We ran DFT-HSE06 on AlGaBAs2P in P1 and found that its a-axis lattice constant is 5.236 Å, its lattice constant b is 5.242 Å, its unit-cell parameter c is 8.581 Å, its volumetric mass density is 4.270 g/cm^3 and its average nearest-neighbour interatomic distance is 2.243 Å.

When ScNiGa in P-62m (-1.5% uniaxial strain along [1-100]) is calculated with DFT-r2SCAN, the average volume per atom is 15.4 Å³/atom.

When CrAs2 (chromium diarsenide) in Pnn2 is calculated with DFT-r2SCAN, the largest local magnetic moment (spin contribution) is 2.795 Bohr magnetons.

We ran DFT-r2SCAN on Fe5Ge7 in I4mm (remark: doubtful) and found that its formation energy per atom is 0.10 eV per atom.

When AlV3N2 in P63/mmc is calculated with DFT-PBEsol, the C33 is 403.4 GPa, the C44 is 142.5 GPa, the Poisson's ratio (Voigt–Reuss–Hill average) is 0.247, the vL (polycrystal) is 8.587 km/s, the shear sound speed (polycrystalline) is 4.977 km/s and the Debye temperature from elastic constants is 751.6 K.

We ran DFT-PBEsol on AgTmSe2 in P-421m and found that its volumetric mass density is 7.749 g/cm^3, its average nearest-neighbour interatomic distance is 2.700 Å, its a-axis lattice constant is 6.677 Å, its unit-cell parameter c is 4.179 Å and its avg. NN distance at the Se site (5 neighbors) is 2.764 Å. In experiments on AgTmSe2 (orthorhombic, AgErSe2 type, P212121), the density is 7.35 g/cm³ (X-ray density).

When GaAu2RhSc4 in R-3m (at p = 4.5 GPa) is calculated with DFT-r2SCAN, the computed VBM–CBM gap is 0.00 eV.

When C11H24Cl6Ga2Te2 in P-1 is calculated with r2SCAN+D4, the computed VBM–CBM gap is 4.29 eV.

We ran DFT-r2SCAN on Rb4O8ICl3 in Imm2 (+1% uniaxial strain along [010]) and found that its direction-averaged hole mass mh (harmonic mean) is 1.774 m0, its E_strained − E_unstrained is 0.088 meV atom⁻¹ and its axial stress under uniaxial loading (tensile positive) is 0.269 GPa.

We ran DFT-HSE06 on PbCdSn2TeSe3 in Fmmm (remark: doubtful) and found that its density of electronic states g(E) within roughly 0.4 eV on either side of the Fermi level is 0.051 states/eV per atom.

We ran WC on C12H30I4N2 in C2/m (at p = 6 GPa) and found that its electron effective mass m* is 0.96 m0.

We ran DFT-HSE06 on ordered Mg0.4Hg0.4Zn0.2Te in R3m and found that its computed Eg^dir is 0.914 eV.

We ran DFT-r2SCAN on tetragonal scheelite bismuth orthovanadate and found that its direction-averaged hole mass mh (harmonic mean) is 1.175 m0.

When RbICl6 in R-3m is calculated with LAK, the optical absorption threshold at 10 per micron is 2.291 eV, the R at 589 nm is 26.32 %, the refractive index at 589 nm is 3.105, the imaginary refractive index (589 nm) is 0.076, the refractive index at 193 nm is 0.590 and the imaginary refractive index (193 nm) is 0.008.

When RuNaRbF6 in P312 is calculated with DFT-r2SCAN, the magnetic moment is 0.22 μB per atom.

When BiSrO3 in P21/c is calculated with M06-HF, the optical absorption threshold at 10 per micron is 7.601 eV, the R at 589 nm is 9.631 %, the refractive index at 589 nm is 1.900, the imaginary refractive index (589 nm) is 0.000, the refractive index at 193 nm is 2.247 and the imaginary refractive index (193 nm) is 0.000.

When HfO2 in Pca21 is calculated with DFT-r2SCAN, the direction-averaged hole mass mh (harmonic mean) is 1.959 m0.

We ran DFT (LDA) on YFeO3 (YFO) in R-3c and found that its density of electronic states g(E) within roughly 0.2 eV on either side of the Fermi level is 0.735 states/eV per atom, its spin polarization ratio near the Fermi energy is -58.15 % and its largest local magnetic moment (spin contribution) is 2.819 Bohr magnetons.

When ZnCa3O4 in Amm2 is calculated with DFT-PBEsol, the lowest Γ-point phonon frequency excluding acoustic modes (imaginary reported as negative) is 57.82 cm^-1, the optical absorption threshold at 10 per micron is 3.522 eV, the R at 589 nm is 11.64 %, the refractive index at 589 nm is 2.036, the imaginary refractive index (589 nm) is 0.000 and the refractive index at 193 nm is 2.152.

We ran DFT-PBEsol on LiMg2AlSe4 in I-4 and found that its computed Eg^dir is 2.579 eV.

We ran DFT-PBEsol on CsCl-type rhodium aluminide (under biaxial strain of +0.75% in the (001) plane) and found that its computed VBM–CBM gap is 0.00 eV.

When Mn2SnF6 in P-31m is calculated with PBEsol+SOC, the largest local magnetic moment (spin contribution) is 4.545 Bohr magnetons and the highest atom-resolved orbital moment mL in absolute value is 0.002 Bohr magnetons.

We ran DFT-HSE06 on Pt2Fe in I41/amd (ferromagnetic (110) planes stacked antiferromagnetically) and found that its computed VBM–CBM gap is 0.00 eV.

When MnCu4ZnInGa in P4/mmm is calculated with DFT (LDA), the density of electronic states g(E) within roughly 0.2 eV on either side of the Fermi level is 0.377 states/eV per atom, the spin polarization ratio near the Fermi energy is -18.22 % and the largest local magnetic moment (spin contribution) is 3.061 Bohr magnetons.

When Nb2AlC MAX phase in P63/mmc (+1.2% shear strain between [1-100] and [11-20]) is calculated with DFT (LDA), the computed VBM–CBM gap is 0.00 eV. As measured, unstrained Nb2AlC (P63/mmc) has a band gap of 0 eV (a metal, no gap).

When Cu2MnMgN in P4/mmm is calculated with DFT-r2SCAN, the a-axis lattice constant is 4.046 Å, the unit-cell parameter c is 3.803 Å, the volumetric mass density is 5.877 g/cm^3 and the average nearest-neighbour interatomic distance is 2.125 Å.

When Cu4AuU in F-43m is calculated with DFT-PBEsol (remark: not the ground state; doubtful), the density of electronic states g(E) within roughly 0.2 eV on either side of the Fermi level is 1.835 states/eV per atom.

When ordered Ba0.5Sr0.5NiZnGe2 in C222 (at p = 12 GPa) is calculated with DFT-HSE06, the average volume per atom is 17.2 Å³/atom.

When NiPt2Sc in I4/mmm is calculated with DFT (LDA), the density of electronic states g(E) within roughly 0.2 eV on either side of the Fermi level is 1.276 states/eV per atom, the mean Fermi speed is 2.166 10⁵ m/s, the spin polarization ratio near the Fermi energy is -18.47 % and the largest local magnetic moment (spin contribution) is 0.174 Bohr magnetons.

When Ga7P4As3 in R3m is calculated with DFT-PBEsol, the electron effective mass m* is 0.17 m0.

We ran DFT-PBEsol on an ultrathin sheet of SnS2 (stannic sulfide) and found that its ionization potential (IP) is 6.75 eV.

We ran DFT-HSE06 on ordered Zn0.5Cd0.25Hg0.25Se in I-42m and found that its average volume per atom is 26.1 Å³/atom.